## ordered RuGe₀.₇₅Si₀.₂₅ (space group #146)
PET-OMat-S+D3(BJ) (machine-learned potential) results
lowest optical phonon at the zone centre (negative if imaginary): 120.6 cm⁻¹

## Ga₄P₂AsSb (space group #8)
MACE-MPA-0 (machine-learned potential) results
lowest optical phonon at the zone centre (negative if imaginary): 59.78 cm⁻¹

## SnC₇ (tin carbide) (space group #215)
LAK results
lowest optical phonon at the zone centre (negative if imaginary): 311.7 cm⁻¹

## Ta₂CrN₃ (tantalum chromium nitride) (space group #71)
SevenNet-l3i5 (machine-learned potential) results
lowest optical phonon at the zone centre (negative if imaginary): 46.80 cm⁻¹

## GaIn2As2Sb (space group P3m1)
PET-OMAD-S (machine-learned potential) results
lowest optical phonon at the zone centre (negative if imaginary): 36.47 cm⁻¹

## alpha-cristobalite SiO₂, +2.25% [110]/[001] shear strain
DFT-PBEsol results
lowest optical phonon at the zone centre (negative if imaginary): 31.05 cm⁻¹

## NiSi₂ (nickel silicide) (space group #225), uniaxial strain ε = -3% along [001]
DFT-PBEsol results
lowest optical phonon at the zone centre (negative if imaginary): 309.5 cm⁻¹

## NiBr₂ (nickel bromide) (space group #166)
r2SCAN+rVV10 results
lowest optical phonon at the zone centre (negative if imaginary): 107.8 cm⁻¹

## SnO2 (space group P42/nmc)
PBEsol+SOC results
lowest optical phonon at the zone centre (negative if imaginary): -36.12 cm⁻¹

## InGa2Al3Sb6 (space group Pm)
PET-OMat-S+D3(BJ) (machine-learned potential) results
lowest optical phonon at the zone centre (negative if imaginary): 34.25 cm⁻¹

## Na2KS3 (space group Amm2)
PET-MAD-S 1.6 (machine-learned potential) results
lowest optical phonon at the zone centre (negative if imaginary): 57.52 cm⁻¹

## InSe (indium selenide) (space group #140)
DFT-PBE results
lowest optical phonon at the zone centre (negative if imaginary): -35.60 cm⁻¹

## LiPF₄ (space group #215)
PET-MAD-S 1.6 (machine-learned potential) results
lowest optical phonon at the zone centre (negative if imaginary): -238.8 cm⁻¹

## ordered Cd₀.₅Zn₀.₅S (space group #156)
DFT-PBEsol results
lowest optical phonon at the zone centre (negative if imaginary): 52.07 cm⁻¹

## La₂FeAlO₆ (lanthanum iron aluminum oxide) (space group #123)
PET-OMat-S (machine-learned potential) results
lowest optical phonon at the zone centre (negative if imaginary): 73.90 cm⁻¹

## B20 RhSi (space group P213)
MACE-MPA-0 (machine-learned potential) results
lowest optical phonon at the zone centre (negative if imaginary): 103.9 cm⁻¹

## BaNCSCl (space group #11), uniaxial strain ε = -1.5% along [010]
DFT-PBE results
lowest optical phonon at the zone centre (negative if imaginary): 54.69 cm⁻¹
mean electronic relative permittivity: 3.320
long-wavelength refractive index (mean over directions): 1.822

## TiNbC₂ (titanium niobium carbide) (space group #123)
PET-OMat-S (machine-learned potential) results
lowest optical phonon at the zone centre (negative if imaginary): 250.1 cm⁻¹

## PdRuGe (space group P63/mmc)
MACE-MPA-0 (machine-learned potential) results
lowest optical phonon at the zone centre (negative if imaginary): 69.32 cm⁻¹

## NiAs-type MoN (space group #194), P = 10 GPa
optB88-vdW results
lowest optical phonon at the zone centre (negative if imaginary): 161.6 cm⁻¹

## α-Zr, uniaxial strain ε = -0.5% along [0001]
PET-OMAD-S (machine-learned potential) results
lowest optical phonon at the zone centre (negative if imaginary): 67.56 cm⁻¹

## HfSSe (space group #156)
PBE+D3(BJ) results
lowest optical phonon at the zone centre (negative if imaginary): 108.2 cm⁻¹
mean electronic relative permittivity: 11.01
experimental value: HfSSe (CdI2 type, P-3m1): electronic permittivity 9.8 (in the basal plane, 298 K, infrared reflectance)

## NbW₃Si₈ (niobium tungsten silicide) (space group #12)
MACE-MPA-0 (machine-learned potential) results
lowest optical phonon at the zone centre (negative if imaginary): 104.9 cm⁻¹

## lonsdaleite Si, uniaxial strain ε = +0.5% along [11̄00]
SCC-DFTB (tight binding) results
lowest optical phonon at the zone centre (negative if imaginary): 125.4 cm⁻¹

## intermetallic Pd₃AuBiSn (space group #156)
MACE-MPA-0 (machine-learned potential) results
lowest optical phonon at the zone centre (negative if imaginary): 40.41 cm⁻¹

## NaBeSb (sodium beryllium antimonide) (space group #194), -0.8% biaxial strain parallel to (0001)
SevenNet-0+D3(BJ) (machine-learned potential) results
lowest optical phonon at the zone centre (negative if imaginary): 38.83 cm⁻¹

## intermetallic Fe₂CoPt₅Ni₂ (space group #99)
EAM (force field) results
lowest optical phonon at the zone centre (negative if imaginary): 41.42 cm⁻¹

## 2H delafossite CuAlO₂, +1.2% biaxial strain parallel to (0001)
PBEsol+D3(BJ) results
lowest optical phonon at the zone centre (negative if imaginary): 71.34 cm⁻¹
mean electronic relative permittivity: 5.710
experimental value: unstrained CuAlO2 (R-3m): electronic permittivity 5.1 (single crystal, in the basal plane, fit to refractive-index dispersion from interference fringes)

## AlB₆N₄As₃ (space group #8)
GFN1-xTB (tight binding) results
lowest optical phonon at the zone centre (negative if imaginary): 78.02 cm⁻¹

## PbSc₂Te₄ (lead scandium telluride) (space group #166)
r2SCAN+rVV10 results
lowest optical phonon at the zone centre (negative if imaginary): 40.65 cm⁻¹

## AlBN₂ (space group #156), +1% biaxial strain parallel to (0001)
DFT-PBEsol results
lowest optical phonon at the zone centre (negative if imaginary): 302.0 cm⁻¹
mean electronic relative permittivity: 4.941

## In₂AlAsSb₂ (space group #44), -4.5% (001) biaxial strain, out-of-plane dimension fixed
DFT-PBE results
lowest optical phonon at the zone centre (negative if imaginary): 26.59 cm⁻¹